First-principles data

When Ga3Pt4Y2Zn in P-4m2, No. 115 is calculated with LDA, the N(E) within ~0.2 eV of E_F is 0.438 states/eV per atom.
When Ag2HfSO6 in Fm-3m is calculated with LAK, the effective mass of electrons is 0.32 m_0.
We ran rSCAN on HfVF6 in I4/mmm and found that its largest single-site spin moment (m_max) is 2.680 μ_B.
When Co3Ni2Pt in P2/m, No. 10 is calculated with r²SCAN, the enthalpy of formation is -0.04 eV per atom.
When HfPtSe4 in P1, No. 1 (ordered, space group Cm, 67% unlike pairs) is calculated with rev-vdW-DF2, the energy difference ΔE with respect to the C2/m ordered configuration is 28.02 meV per atom.
When C4F6 in R-3m (at 6 GPa) is calculated with rVV10, the mean atomic volume is 10.5 Å³/atom.
When Ga2In2N5Sc in Immm, No. 71 is calculated with GGA-PBEsol, the bulk modulus B_0 is 201 GPa.
In the lab, In0.75Al0.25P (alloy, P63mc) shows a band gap of 2.05 eV (nanostructure, 300 K, cathodoluminescence). When ordered In0.75Al0.25P in R-3m, No. 166 is calculated with GGA-PBEsol, the calculated bandgap is 0.00 eV.
We ran GGA-PBEsol on Al4Ir4Mn2Nb4NiPt in I-42m, No. 121 and found that its enthalpy of formation is -0.55 eV per atom.
When Ta7Pt6 in R-3m (-0.5% uniaxial strain along [11-20]) is calculated with r²SCAN, the N(E) within ~0.4 eV of E_F is 0.654 states/eV per atom, the E(ε) − E(0) is 0.549 meV per atom and the σ (uniaxial, tension positive) is -2.126 GPa.
We ran r²SCAN+D3(BJ) on Cl4H2Sn2 in P2_1/c, No. 14 and found that its mean atomic volume is 25.2 Å³/atom.
We ran GGA-PBEsol on La2Mn2O5 in Pbam, No. 55 (shear strain of +3% between the [001] and [010] directions) and found that its magnetic moment per atom is 0.80 μB per atom.
We ran GGA-PBEsol on Mg2HgS2Te in Imm2 and found that its θ_D from elastic constants is 203.9 K and its directional harmonic mean hole mass ⟨1/m_h*⟩⁻¹ is 0.608 m_0.
We ran SevenNet-0 (machine-learned potential) on Ag2HgS3SeSn in Pm, No. 6 and found that its mean atomic volume is 26.9 Å³/atom.
Experimentally, BaO4W (I41/a) has a formation enthalpy of -402 kcal/mol (298 K). We ran LDA on BaO4W in Cmcm, No. 63 (remark: doubtful: it includes the strain energy of another functional's geometry) and found that its enthalpy of formation is -2.90 eV per atom.
When RhMnNi2Se8 in C2/m (at 4 GPa) is calculated with HSE (remark: not the ground state), the calculated bandgap is 0.00 eV.
We ran LDA on AlNaO8W2 in P-3m1, No. 164 and found that its calculated direct gap E_g,dir is 4.626 eV.
We ran SevenNet-l3i5 (machine-learned potential) on FeIn2O6Sn in R3, No. 146 and found that its elastic stiffness coefficient c44 is 39.54 GPa, its Poisson's ratio (Voigt–Reuss–Hill average) is 0.349, its longitudinal sound speed in the polycrystalline material is 5.468 km s⁻¹, its aggregate shear-wave velocity V_S is 2.632 km s⁻¹ and its θ_D from elastic constants is 377.9 K.
We ran r²SCAN+SOC on CoIn2 in Fddd (remark: doubtful: the average over energy may be far from the value at the Fermi level itself, and can even change the other way) and found that its N(E) within ~0.4 eV of E_F is 0.865 states/eV per atom.
When STe2Zn3 in P1, No. 1 is calculated with PET-OMat-S (machine-learned potential), the enthalpy of formation is -0.40 eV per atom.
We ran HSE on CZr2 in P-3m1, No. 164 and found that its enthalpy of formation is -0.73 eV per atom.
We ran LDA on HfV in Pm-3m, No. 221 (FM configuration) and found that its N(E) within ~0.4 eV of E_F is 2.003 states/eV per atom, its electron spin polarization in an energy window around E_F is -3.04 % and its largest single-site spin moment (m_max) is 0.653 μ_B.
We ran TM on AlCu3Pt in Imm2, No. 44 (remark: doubtful: it includes the strain energy of another functional's geometry) and found that its enthalpy of formation is -0.32 eV per atom.
When MnP-type WP in Pnma is calculated with GGA-PBEsol, the N(E) within ~0.2 eV of E_F is 0.403 states/eV per atom.
When HgMg3N2O in P4/mmm, No. 123 is calculated with PBE0, the mean atomic volume is 11.8 Å³/atom.
When WTi2SiC4 in P3m1 is calculated with r²SCAN, the lattice constant a is 3.244 Å, the c-axis lattice parameter is 10.86 Å, the calculated density is 5.971 g cm⁻³ and the average nearest-neighbor distance is 1.963 Å.
We ran r²SCAN on HfS3Zr in C2/m, No. 12 (ε_[100] = +1.6%, uniaxial) and found that its lattice constant a is 6.357 Å, its length of lattice vector b is 10.78 Å, its c-axis lattice parameter is 6.285 Å, its calculated density is 5.996 g cm⁻³, its average nearest-neighbor distance is 2.526 Å and its shortest bond length from Zr to its first coordination sphere is 2.564 Å.
In the lab, FeLaO3 (orthorhombic perovskite, Pnma) shows a saturation moment per atom of 0.0088 μB (single crystal, in a saturating field, weak ferromagnetic moment of canted antiferromagnet, bulk). We ran LAK on FeLaO3 in P4/mbm, No. 127 and found that its magnetic moment per atom is 0.99 μB per atom.
When PdTaV in P4mm, No. 99 (at a pressure of 1.5 GPa) is calculated with r²SCAN+rVV10, the N(E) within ~0.2 eV of E_F is 0.867 states/eV per atom.
When Al2Mg2O5 in P6_3/mmc, No. 194 is calculated with r²SCAN, the effective mass of electrons is 0.37 m_0.
We ran BLYP+D3(BJ) on AgBa2O6Sb in I4/m, No. 87 and found that its calculated direct gap E_g,dir is 0.978 eV.
In experiments on FeCo2Ga (Fm-3m) at ambient pressure, the volume is 11.80 Å³/atom (diffraction). When FeCo2Ga in Fm-3m (at 6 GPa) is calculated with LDA, the mean atomic volume is 10.5 Å³/atom.